compound  symmetry  system  theory  remark  result  measured
B2 nickel monoaluminide  #221  uniaxial strain ∥ [001]: +1.2%  PBEsol  without LO-TO splitting  top zone-centre optical mode 303 cm-1  -
ZrTiN2  P4/mmm  -  PBE  -  density of states within about 0.2 eV of the Fermi energy 0.424 states/eV per atom; average electron speed at the Fermi level 7.225 10⁵ m/s  -
NaCl-type sodium iodide  -  -  PBE+D3(BJ)  -  volume 32.7 Å³ per atom  volume 33.90 Å³/atom (diffraction)
Y2V2AlSb  #38  -  PBE  not the ground state; doubtful: it includes the strain energy of another functional's geometry  ΔE_f -0.25 eV atom⁻¹  -
ZrGe2S2O4  #1  -  r2SCAN  -  calculated band gap E_g 2.75 eV  -
Pb3S2Se  I4/mmm  +2.4% biaxial strain in the (001) plane  HSE06@PBE  -  calculated direct gap E_g,dir 0.899 eV  -
InSbSe2Te  #160  with the lattice vectors of BiSbSe2Te  LDA  without LO-TO splitting  top zone-centre optical mode 182 cm-1  -
MgIrSb2  #160  -  PET-OMat-S (machine-learned potential)  -  volume 29.7 Å³ per atom  -
HfMoO5  #6  biaxially strained by +1.5% in the (001) plane, cell otherwise fixed  PW91  -  hole conductivity effective mass (directional harmonic mean) 2.060 m₀  -
TiSiS2  #25  uniaxial strain ∥ [100]: +1%  PBE+D3(BJ)  -  a-axis length 3.294 Å; unit-cell parameter b 3.313 Å; unit-cell parameter c 6.053 Å; density 3.522 g/cm^3; mean nearest-neighbour distance 2.448 Å; shortest Ti–neighbor distance in the first coordination shell 2.501 Å  -
beta-gallium selenide  -  biaxially strained by +2% in the (0001) plane, cell otherwise fixed  PBE+D3(BJ)  -  energy difference ΔE with respect to the unstrained lattice 6.425 meV per atom; mean biaxial stress (tension positive) 2.141 GPa  -
ordered Sc0.5In0.5N  #166  (10-10) plane strained biaxially by +2%  PET-OMAD-S+D3(BJ) (machine-learned potential)  -  volume 11.9 Å³ per atom  -